Relaxed structures from a DFT study of interstitial Cu in Al2O3 (R-3c)

They can include metastable forms, forms that only their symmetry keeps from distorting, and reference structures, such as a clean host or a free molecule. Many lattices were held, and may come from another functional.

A supercell with the defect (32 Al, 1 Cu and 48 O atoms, charge +2, net moment 1 μB), relaxed in r2SCAN:
81
Lattice="-4.7539 -8.2341 0 -9.5079 0 0 -4.7539 -2.7447 -8.6536" pbc="T T T"
Al -9.508 -8.255 -8.43
Al -11.895 -4.112 -8.425
Al -7.118 -4.11 -8.431
Al -14.256 -8.231 -8.266
O -8.742 -6.755 -7.651
O -8.585 -9.607 -7.566
O -11.145 -8.345 -7.564
O -10.971 -5.516 -7.637
O -6.209 -5.479 -7.571
O -13.524 -4.23 -7.567
O -8.794 -4.202 -7.637
O -6.409 -2.637 -7.571
O -13.325 -9.606 -7.538
O -15.912 -8.365 -7.536
O -13.534 -6.737 -7.537
O -11.153 -2.656 -7.548
Al -7.11 -6.867 -6.752
Al -11.889 -6.869 -6.739
Al -9.495 -2.733 -6.742
Al -4.753 -2.749 -6.744
Al -9.489 -5.509 -6.566
Al -16.645 -9.61 -6.241
Al -11.882 -9.616 -6.246
Al -14.248 -5.485 -6.245
O -10.385 -6.884 -5.467
O -7.838 -5.559 -5.481
O -14.989 -9.746 -5.4
O -10.246 -9.743 -5.411
O -12.604 -8.125 -5.4
O -7.863 -8.102 -5.401
O -15.178 -6.865 -5.411
O -12.589 -5.611 -5.39
O -10.251 -4.091 -5.407
O -5.454 -4.006 -5.411
O -8.071 -2.765 -5.396
O -12.811 -2.731 -5.4
Al -9.511 -8.301 -4.596
Al -14.26 -8.24 -4.568
Al -11.953 -4.094 -4.556
Al -7.068 -4.086 -4.588
Cu -9.508 -5.489 -4.327
Al -11.948 -6.893 -4.065
Al -7.063 -6.885 -4.098
Al -9.505 -2.677 -4.058
Al -4.756 -2.739 -4.085
O -10.945 -8.214 -3.258
O -6.205 -8.248 -3.254
O -6.427 -5.368 -3.264
O -11.153 -2.877 -3.252
O -6.412 -2.854 -3.254
O -4.027 -1.233 -3.254
O -13.562 -6.972 -3.243
O -8.765 -6.888 -3.246
O -11.178 -5.42 -3.173
O -8.631 -4.094 -3.186
O -3.838 -4.114 -3.242
O -8.77 -1.236 -3.242
Al -4.767 -5.494 -2.408
Al -7.134 -1.363 -2.408
Al -2.371 -1.369 -2.413
Al -9.527 -5.47 -2.087
Al -14.263 -8.229 -1.91
Al -9.521 -8.246 -1.911
Al -11.906 -4.112 -1.901
Al -7.127 -4.109 -1.914
O -12.607 -8.342 -1.082
O -7.863 -8.322 -1.106
O -5.492 -6.749 -1.086
O -12.807 -5.499 -1.083
O -5.482 -4.242 -1.117
O -7.871 -2.634 -1.09
O -3.104 -2.614 -1.117
O -10.431 -1.371 -1.087
O -5.691 -1.373 -1.116
O -10.222 -6.776 -1.016
O -8.045 -5.463 -1.016
O -10.274 -4.224 -1.002
Al -4.759 -2.748 -0.387
Al -11.898 -6.869 -0.222
Al -7.121 -6.866 -0.228
Al -9.508 -2.724 -0.224

A supercell with the defect (64 Al, 1 Cu and 96 O atoms, charge +2, net moment 1 μB), relaxed in r2SCAN:
161
Lattice="9.5079 -5.4894 -4.3268 0 10.9788 -4.3268 9.5079 5.4894 4.3268" pbc="T T T"
O 7.854 5.601 -7.563
O 10.423 6.86 -7.569
Al 9.509 5.488 -6.735
Al 9.524 2.747 -6.263
Al 7.14 6.872 -6.25
Al 11.865 6.859 -6.245
O 8.779 -1.48 -5.407
O 11.154 0.12 -5.408
O 8.592 1.375 -5.415
O 11.16 2.634 -5.412
O 8.802 4.23 -5.417
O 6.192 5.478 -5.402
O 10.964 5.492 -5.403
O 8.776 6.748 -5.402
O 13.53 6.737 -5.437
O 6.396 8.351 -5.413
O 11.146 8.35 -5.409
O 3.825 9.593 -5.413
Al 14.263 8.232 -4.718
Al 9.521 -0.008 -4.564
Al 11.884 4.114 -4.572
Al 7.197 4.159 -4.584
Al 4.755 8.245 -4.564
Al 9.501 8.239 -4.568
Cu 4.754 2.745 -4.327
Al 9.503 -2.743 -4.078
Al 7.207 1.354 -4.102
Al 11.883 1.38 -4.083
Al 9.524 5.499 -4.088
Al 14.263 5.467 -4.11
Al 4.752 5.561 -4.063
Al 2.372 9.599 -4.085
Al 7.132 9.603 -4.084
Al 11.872 9.611 -4.102
Al 16.658 9.618 -4.107
O 5.481 -1.234 -3.25
O 5.5 1.345 -3.252
O 7.842 2.869 -3.259
O 15.026 6.966 -3.319
O 3.302 8.224 -3.253
O 12.796 8.209 -3.303
O 17.562 8.236 -3.257
O 5.48 9.496 -3.255
O 14.98 9.52 -3.303
O 7.858 -2.851 -3.241
O 12.599 -2.859 -3.217
O 10.233 -1.256 -3.246
O 8.054 -0.003 -3.244
O 12.804 0.014 -3.239
O 10.229 1.264 -3.249
O 14.992 1.267 -3.242
O 3.083 2.808 -3.175
O 12.613 2.859 -3.248
O 5.634 4.143 -3.19
O 10.428 4.121 -3.243
O 15.183 4.122 -3.239
O 3.106 5.354 -3.247
O 7.853 5.377 -3.25
O 12.619 5.382 -3.247
O 5.493 6.99 -3.239
O 10.23 6.975 -3.24
O 8.053 8.236 -3.244
O 0.728 9.494 -3.25
O 10.242 9.49 -3.238
O 3.096 11.082 -3.246
O 7.861 11.086 -3.25
O 12.625 11.069 -3.229
O 5.683 12.342 -3.221
O 10.437 12.345 -3.247
Al 7.135 -1.371 -2.399
Al 11.872 -1.356 -2.405
Al 9.512 2.745 -2.404
Al 14.261 2.746 -2.409
Al 11.861 6.849 -2.423
Al 16.671 6.848 -2.436
Al 2.377 6.865 -2.401
Al 7.139 6.872 -2.394
Al 4.747 10.961 -2.41
Al 9.509 10.975 -2.409
Al 14.284 11.011 -2.429
Al 14.278 8.214 -2.238
Al 4.738 2.765 -2.088
Al 4.733 -0.032 -1.897
Al 9.507 0.004 -1.918
Al 14.269 0.018 -1.916
Al 2.346 4.131 -1.891
Al 7.155 4.129 -1.904
Al 11.878 4.107 -1.933
Al 16.639 4.114 -1.925
Al 4.756 8.233 -1.918
Al 9.505 8.234 -1.923
Al 7.144 12.335 -1.922
Al 11.881 12.35 -1.928
O 15.933 8.17 -1.152
O 8.58 -1.366 -1.08
O 13.333 -1.363 -1.106
O 6.392 -0.09 -1.098
O 11.155 -0.108 -1.077
O 15.92 -0.103 -1.081
O 8.775 1.489 -1.089
O 13.536 1.483 -1.072
O 18.288 1.485 -1.077
O 1.455 2.743 -1.07
O 10.964 2.743 -1.083
O 15.715 2.755 -1.074
O 8.786 4.003 -1.087
O 13.523 3.989 -1.088
O 6.398 5.597 -1.079
O 11.163 5.602 -1.077
O 15.911 5.625 -1.08
O 13.383 6.835 -1.137
O 3.833 6.857 -1.088
O 8.589 6.858 -1.083
O 6.404 8.12 -1.079
O 11.174 8.11 -1.068
O 13.516 9.634 -1.075
O 4.025 9.712 -1.085
O 8.787 9.715 -1.078
O 6.213 10.965 -1.088
O 10.963 10.981 -1.082
O 8.783 12.235 -1.081
O 13.535 12.213 -1.076
O 6.417 13.837 -1.109
O 11.158 13.83 -1.086
O 4.037 1.459 -1.024
O 6.22 2.77 -1.024
O 3.99 4.013 -1.008
Al 14.265 5.417 -0.264
Al 2.358 1.361 -0.22
Al 7.145 1.368 -0.225
Al 11.884 1.375 -0.243
Al 16.644 1.38 -0.242
Al 4.753 5.512 -0.217
Al 9.492 5.48 -0.239
Al 7.134 9.599 -0.244
Al 11.81 9.624 -0.225
Al 9.513 13.722 -0.249
Al 9.516 2.739 0.241
Al 14.262 2.734 0.237
Al 7.133 6.865 0.246
Al 9.495 10.987 0.238
Al 11.819 6.82 0.257
Al 4.754 2.746 0.391
O 15.191 1.386 1.086
O 7.87 2.628 1.082
O 12.62 2.628 1.086
O 5.487 4.242 1.11
O 10.24 4.23 1.075
O 8.052 5.487 1.076
O 12.825 5.501 1.075
O 10.214 6.748 1.09
O 7.856 8.345 1.085
O 10.425 9.604 1.088
O 7.863 10.859 1.081
O 10.238 12.459 1.08
Al 7.151 4.12 1.918
Al 11.876 4.107 1.923
Al 9.492 8.232 1.937
Al 9.508 5.491 2.408
O 8.593 4.119 3.242
O 11.162 5.378 3.236

A supercell with the defect (32 Al, 1 Cu and 48 O atoms, charge +2, net moment 1 μB), relaxed in HSE06:
81
Lattice="-4.7509 -8.2288 0 -9.5018 0 0 -4.7509 -2.7429 -8.6486" pbc="T T T"
Al -9.501 -8.247 -8.422
Al -11.885 -4.11 -8.422
Al -7.109 -4.105 -8.428
Al -14.247 -8.222 -8.254
O -8.579 -9.599 -7.56
O -8.737 -6.746 -7.649
O -10.96 -5.511 -7.632
O -6.198 -5.475 -7.572
O -13.511 -4.227 -7.565
O -8.786 -4.191 -7.643
O -6.401 -2.631 -7.566
O -13.313 -9.594 -7.53
O -15.902 -8.356 -7.529
O -11.131 -8.33 -7.548
O -13.521 -6.731 -7.53
O -11.148 -2.65 -7.548
Al -11.879 -6.856 -6.73
Al -7.103 -6.856 -6.749
Al -9.492 -2.727 -6.743
Al -4.746 -2.746 -6.742
Al -9.469 -5.488 -6.57
Al -16.635 -9.599 -6.235
Al -11.871 -9.605 -6.238
Al -14.236 -5.481 -6.242
O -7.816 -5.555 -5.499
O -14.976 -9.733 -5.401
O -10.237 -9.73 -5.403
O -12.583 -8.111 -5.391
O -7.856 -8.095 -5.394
O -15.162 -6.86 -5.407
O -10.35 -6.843 -5.431
O -12.576 -5.607 -5.383
O -10.247 -4.077 -5.417
O -5.445 -4.001 -5.412
O -8.064 -2.762 -5.396
O -12.803 -2.726 -5.397
Al -9.497 -8.295 -4.58
Al -14.247 -8.233 -4.567
Al -11.943 -4.087 -4.556
Al -7.059 -4.089 -4.604
Cu -9.501 -5.486 -4.324
Al -7.059 -6.884 -4.093
Al -9.505 -2.677 -4.068
Al -4.755 -2.739 -4.082
Al -11.943 -6.882 -4.045
O -10.938 -8.209 -3.253
O -6.2 -8.246 -3.251
O -6.426 -5.365 -3.265
O -11.146 -2.876 -3.254
O -6.419 -2.861 -3.257
O -13.558 -6.97 -3.237
O -8.755 -6.894 -3.231
O -8.652 -4.129 -3.218
O -3.841 -4.111 -3.242
O -8.765 -1.241 -3.245
O -4.026 -1.239 -3.248
O -11.186 -5.417 -3.149
Al -4.766 -5.49 -2.406
Al -7.132 -1.366 -2.41
Al -2.368 -1.372 -2.413
Al -9.533 -5.484 -2.078
Al -14.256 -8.225 -1.907
Al -9.51 -8.244 -1.906
Al -11.9 -4.115 -1.9
Al -7.123 -4.116 -1.918
O -12.601 -8.341 -1.083
O -7.854 -8.321 -1.101
O -5.491 -6.744 -1.083
O -12.804 -5.497 -1.076
O -5.482 -4.241 -1.119
O -7.871 -2.642 -1.101
O -3.1 -2.616 -1.119
O -10.423 -1.372 -1.088
O -5.689 -1.378 -1.119
O -10.216 -6.781 -1.006
O -8.042 -5.461 -1.016
O -10.266 -4.226 -1
Al -4.755 -2.749 -0.395
Al -11.893 -6.867 -0.221
Al -7.118 -6.862 -0.227
Al -9.501 -2.724 -0.227

A supercell with the defect (32 Al, 1 Cu and 48 O atoms, charge +2, net moment 1 μB), relaxed in PBEsol:
81
Lattice="-4.7727 -8.2666 0 -9.5455 0 0 -4.7727 -2.7555 -8.6721" pbc="T T T"
Al -9.545 -8.285 -8.442
Al -11.939 -4.13 -8.441
Al -7.141 -4.124 -8.448
Al -14.313 -8.26 -8.281
O -8.775 -6.776 -7.67
O -11.008 -5.537 -7.651
O -8.827 -4.21 -7.663
O -13.37 -9.637 -7.555
O -8.617 -9.645 -7.58
O -15.976 -8.398 -7.553
O -11.182 -8.369 -7.567
O -13.584 -6.758 -7.555
O -6.224 -5.499 -7.593
O -13.574 -4.248 -7.586
O -11.199 -2.663 -7.566
O -6.432 -2.641 -7.586
Al -11.937 -6.886 -6.753
Al -7.133 -6.89 -6.772
Al -4.768 -2.759 -6.761
Al -9.532 -2.737 -6.766
Al -9.509 -5.515 -6.576
Al -11.924 -9.649 -6.253
Al -14.302 -5.505 -6.257
Al -16.712 -9.645 -6.25
O -7.843 -5.583 -5.515
O -15.044 -9.78 -5.418
O -10.282 -9.777 -5.417
O -12.64 -8.148 -5.408
O -7.891 -8.132 -5.412
O -15.23 -6.893 -5.425
O -10.404 -6.883 -5.447
O -12.634 -5.635 -5.4
O -10.297 -4.091 -5.428
O -5.47 -4.018 -5.425
O -8.104 -2.774 -5.412
O -12.863 -2.74 -5.41
Al -14.312 -8.27 -4.582
Al -9.537 -8.332 -4.593
Al -11.998 -4.112 -4.564
Al -7.097 -4.108 -4.616
Cu -9.545 -5.511 -4.336
Al -11.993 -6.914 -4.056
Al -7.092 -6.911 -4.109
Al -4.778 -2.752 -4.09
Al -9.552 -2.69 -4.079
O -6.227 -8.282 -3.262
O -10.986 -8.248 -3.26
O -6.456 -5.387 -3.273
O -11.199 -2.89 -3.26
O -6.449 -2.874 -3.264
O -8.808 -1.245 -3.255
O -4.045 -1.243 -3.254
O -13.62 -7.004 -3.247
O -8.793 -6.932 -3.244
O -11.246 -5.439 -3.157
O -8.686 -4.139 -3.226
O -3.859 -4.129 -3.247
Al -4.787 -5.517 -2.415
Al -7.166 -1.373 -2.419
Al -2.378 -1.377 -2.423
Al -9.581 -5.507 -2.096
Al -14.322 -8.263 -1.912
Al -9.558 -8.285 -1.906
Al -11.957 -4.132 -1.9
Al -7.153 -4.136 -1.919
O -12.658 -8.381 -1.086
O -7.89 -8.359 -1.107
O -5.516 -6.774 -1.087
O -12.866 -5.523 -1.079
O -5.505 -4.264 -1.118
O -7.907 -2.653 -1.105
O -3.113 -2.624 -1.119
O -10.473 -1.378 -1.092
O -5.72 -1.385 -1.118
O -10.263 -6.812 -1.01
O -8.082 -5.485 -1.021
O -10.314 -4.246 -1.003
Al -4.777 -2.763 -0.391
Al -11.948 -6.898 -0.224
Al -7.151 -6.893 -0.231
Al -9.545 -2.737 -0.23
